In experiments on V2Ta (Fd-3m), the volume is 15.29 Å³/atom (diffraction). C15 V₂Ta (space group Fd-3m, No. 227) was studied in HISS, where its volume equals 14.6 Å³ per atom.